{"formula": "Pb2Ge7Te9", "sg": "P31m", "xc": "r2SCAN+rVV10", "formation energy per atom [eV/atom]": -0.1}
{"formula": "Fe2Mn2N", "sg": "P4/mmm", "xc": "r2SCAN", "root-mean-square Fermi speed ⟨v_F²⟩^(1/2) [10⁵ m/s]": 3.91, "difference in squared plasma frequency (majority spin minus minority spin) [eV²]": 0.1}
{"formula": "ThSbTe", "sg": "Immm", "case": "wavelength: 1064, thickness: 10", "xc": "PBE", "minimum principal-axis plasma energy ħω_p,min [eV]": 0.44, "transparency bandwidth above the lowest plasmon energy [eV]": 0.00, "R at 1064 nm [%]": 49, "Q_LSP (−ε′/ε″) at 1064 nm": 0.00, "L*": 73, "CIELAB a*": -3}
{"formula": "MgCdTi2O6", "sg": "R3", "xc": "HSE06", "volume per atom [Å³ per atom]": 11}
{"formula": "LaCsSe2", "sg": "R-3m", "xc": "r2SCAN+rVV10", "crystal density [g/cm^3]": 4.99, "energy above the convex hull of competing phases [meV per atom]": -126, "crystal binding energy relative to isolated atoms [eV/atom]": 4.70}
{"formula": "cubic perovskite CsHgF3", "sg": "Pm-3m", "xc": "r2SCAN+rVV10", "theoretical smallest direct band-gap energy E_g,dir [eV]": 3.53}
{"formula": "KBaCo2O4", "sg": "I-4", "xc": "r2SCAN+U", "magnetic moment per atom [μB/atom]": 0.1}
{"formula": "tetragonal YOCl", "xc": "vdW-DF3-opt2", "crystal density [g/cm^3]": 4.66, "energy above the convex hull of competing phases [meV per atom]": -111}
{"formula": "Ca2HgF6", "sg": "P-3m1", "xc": "r2SCAN+rVV10", "magnetic moment per atom [μB/atom]": 0.0}
{"formula": "Al2HgO4", "sg": "Fd-3m", "xc": "r2SCAN", "crystal density [g/cm^3]": 6.99, "energy above the convex hull of competing phases [meV per atom]": 102, "crystal binding energy relative to isolated atoms [eV/atom]": 5.09}
{"formula": "Zn4MgSrP4", "sg": "C2/m", "xc": "r2SCAN", "remark": "without LO-TO splitting", "highest optical phonon frequency at Γ [cm^-1]": 339}
{"formula": "BiPrO3", "sg": "Pnma", "xc": "r2SCAN", "formation energy per atom [eV/atom]": -2.4}
{"formula": "ZrCl3", "sg": "P63/mcm", "xc": "r2SCAN+D4", "C*": 44, "L*": 60, "CIELAB a*": 2, "b* value": 44, "R at 633 nm [%]": 36, "α_sol (flat surface) [%]": 69}
{"formula": "In4PdMgLu", "sg": "P4/mmm", "xc": "PBEsol", "300 K nanowire resistivity for a square cross section 8 nm on a side [μΩ-cm]": 25.9}
{"formula": "ZnCaOS", "sg": "P63mc", "xc": "r2SCAN+rVV10", "formation energy per atom [eV/atom]": -2.1}
{"formula": "GaAgCs4Te4", "sg": "I222", "xc": "r2SCAN", "volume per atom [Å³ per atom]": 45}
{"formula": "Ni5LaSb3", "sg": "Pnma", "xc": "r2SCAN", "magnetic moment per atom [μB/atom]": 0.0}
{"formula": "GaSiS", "sg": "R-3m", "xc": "r2SCAN+D4", "electron DOS mass [mₑ]": 0.22, "minimum interband spacing to the next-higher band over near-edge electron states [eV]": 0.89, "m*_e along the lightest axis [mₑ]": 0.21, "effective electron mass m_n* in the direction of largest mass [mₑ]": 0.27, "interband spacing to the next-higher band at the electron band edge [eV]": 0.97, "hole density-of-states effective mass [mₑ]": 1.31}
{"formula": "TiRa2O4", "sg": "P21/c", "xc": "r2SCAN", "crystal density [g/cm^3]": 7.05, "energy above the convex hull of competing phases [meV per atom]": -49, "crystal binding energy relative to isolated atoms [eV/atom]": 5.90}
{"formula": "SrCa4", "sg": "P63/mmc", "xc": "r2SCAN+rVV10", "volume per atom [Å³ per atom]": 45}
{"formula": "antifluorite Be2B", "xc": "PBEsol", "300 K nanowire resistivity for a square cross section 8 nm on a side [μΩ-cm]": 10.1}
{"formula": "Rh2LiAs", "sg": "Fm-3m", "xc": "r2SCAN", "formation energy per atom [eV/atom]": -0.6}
{"formula": "stibioclaudetite (SbAsO3)", "xc": "r2SCAN+D4", "formation energy per atom [eV/atom]": -1.4}
{"formula": "AuCsO", "sg": "Cmcm", "observed": "AuCsO (I4/mmm): volume = 26.54 Å³/atom (diffraction)", "xc": "r2SCAN+rVV10", "volume per atom [Å³ per atom]": 29}